| crystal | space group | system | measured | method | remark | result |
|---|---|---|---|---|---|---|
| SnSi<sub>5</sub>C<sub>6</sub> | P3m1, No. 156 | - | - | GFN1-xTB (tight binding) | - | effective mass of electrons 0.84 mₑ |
| TaVSe<sub>5</sub> | I4mm, No. 107 | external pressure of 4 GPa | - | PBEsol | - | mean atomic volume 32.7 A^3/atom |
| MnFePtPd | Pmmm, No. 47 | external pressure of 10 GPa | - | PBE | - | magnetization M 0.00 μ_B/atom |
| Zn4S2SeTe | P1 | P1 order with 58% unlike pairs | - | PBEsol | doubtful: it includes the strain energy of another functional's geometry | formation enthalpy -0.62 eV per atom |
| SrHfRu<sub>2</sub>Ge<sub>2</sub> | Pmn2<sub>1</sub>, No. 31 | uniaxial strain ε = +1% along [010] | - | PBE | - | DOS near E<sub>F</sub> (about ±0.4 eV) 0.603 states/eV per atom; elastic strain energy 0.252 meV per atom; uniaxial stress (tension positive) 0.601 GPa |
| Nd<sub>2</sub>Mn<sub>4</sub>Al<sub>3</sub> | Cmce, No. 64 | - | - | PBE | - | formation enthalpy -0.03 eV per atom |
| TaW<sub>3</sub>Ag | Cm, No. 8 | uniaxial strain ε = -1% along [001] | - | PBE | doubtful: the average over energy may be far from the value at the Fermi level itself, and can even change the other way | DOS near E<sub>F</sub> (about ±0.2 eV) 0.648 states/eV per atom |
| Ga3AlO6 | Cm | - | - | PBE+D3(BJ) | - | mean atomic volume 10.6 A^3/atom |
| ThRu<sub>3</sub>Si<sub>2</sub> | P6/mmm, No. 191 | - | - | SCAN | doubtful: it includes the strain energy of another functional's geometry | formation enthalpy -0.78 eV per atom |
| CuTe | - | sheet | - | PET-OMAD-S (machine-learned potential) | without LO-TO splitting | highest Γ-point phonon frequency 210 cm-1 |
| NbTa<sub>2</sub>O<sub>6</sub> | P-3m1, No. 164 | - | - | WC | - | DOS near E<sub>F</sub> (about ±0.2 eV) 0.546 states/eV per atom |
| Hg<sub>2</sub>ZnSTe<sub>2</sub> | P3m1, No. 156 | lattice parameters set to Cd<sub>2</sub>ZnSTe<sub>2</sub> values | - | MACE-MPA-0+D3(BJ) (machine-learned potential) | - | bulk elastic modulus 42 GPa |
| Zn3O2S | Imm2 | - | - | PBE | - | mean atomic volume 14.5 A^3/atom |
| NaLaZr<sub>2</sub>O<sub>6</sub> | Pmma, No. 51 | Pmma atomic arrangement with 33% mixed pairs | - | MACE-MPA-0 (machine-learned potential) | - | formation enthalpy -3.32 eV per atom |
| K<sub>4</sub>AgAuBi<sub>2</sub> | C2/m, No. 12 | - | - | LAK | - | effective mass of electrons 0.22 mₑ |
| GeTe | - | sheet | - | PBEsol | - | electron affinity 3.46 eV |
| hexagonal YAlO<sub>3</sub> | - | - | a = 3.678, c = 10.52 Å (hexagonal); YAlO3 (Pnma): density = 5.37 g/cm³ (298 K, Ce-activated) | PBE | - | length of lattice vector a 3.474 angstrom; length of lattice vector c 11.46 angstrom; density 4.545 g/cm3; ⟨d<sub>NN</sub>⟩ 1.945 angstrom |
| ordered Cd<sub>0.2</sub>Hg<sub>0.8</sub>S | R3m, No. 160 | - | - | r²SCAN0 | - | theoretical minimum vertical band gap 1.529 eV |
| T2-MgAl<sub>2</sub>C<sub>2</sub> | P-3m1, No. 164 | - | - | LDA | - | hole effective mass (harmonic mean over directions) 0.617 mₑ |
| vacancy-ordered double perovskite Cs<sub>2</sub>SnCl<sub>6</sub> | - | external pressure of 1 GPa | Cs2SnCl6 (Fm-3m) at ambient pressure: optical gap = 4.89 eV (powder, diffuse reflectance) | HSE06@PBE | - | theoretical minimum vertical band gap 3.932 eV |
| LaLuO<sub>3</sub> | P6<sub>3</sub>/mmc, No. 194 | - | - | PBEsol | - | mean atomic volume 15.8 A^3/atom |
| TaPtSi4 | Amm2 | - | - | r2SCAN | - | DOS near E<sub>F</sub> (about ±0.2 eV) 0.411 states/eV per atom |
| ScAlO3 | Cm | -2.4% uniaxial strain along [100] | - | PBEsol | - | elastic strain energy 2.395 meV per atom; uniaxial stress (tension positive) -2.911 GPa |
| MoAsI | P-6m2, No. 187 | external pressure of 1.5 GPa | - | rev-vdW-DF2 | - | mean atomic volume 21.1 A^3/atom |
| Hf3CN2 | Cmmm | - | - | r2SCAN | - | theoretical band-gap energy 0.00 eV |
| Ge3Si | P-6m2 | +1% uniaxial strain along [0001] | - | GFN1-xTB (tight binding) | doubtful: the gap is so narrow that the bands may be crossed or inverted | theoretical minimum vertical band gap 0.334 eV |
| BaLa2FeO5 | P4/mbm | - | - | PBE+U | - | mean atomic volume 15.9 A^3/atom |
| TiSe<sub>2</sub> | - | sheet, biaxially strained in plane by +1% | - | PBEsol | - | theoretical band-gap energy 0.00 eV |
| ZrMoS<sub>4</sub> | P-6m2, No. 187 | - | - | GFN1-xTB (tight binding) | doubtful: it relaxed to a cell whose proportions differ from the given one's by over 8% | theoretical band-gap energy 0.44 eV |
| Ba4Fe6ReO16 | C2 | - | - | PBE+U | - | formation enthalpy -2.25 eV per atom |
| Hf2Cd | I4/mmm | - | - | SevenNet-l3i5 (machine-learned potential) | - | wavenumber of the lowest-lying optical phonon at the Brillouin zone centre (negative if imaginary) 71.46 cm-1 |
| Mn<sub>24</sub>Co<sub>4</sub>Al | I-43m, No. 217 | - | - | PBE | - | mean atomic volume 11.0 A^3/atom |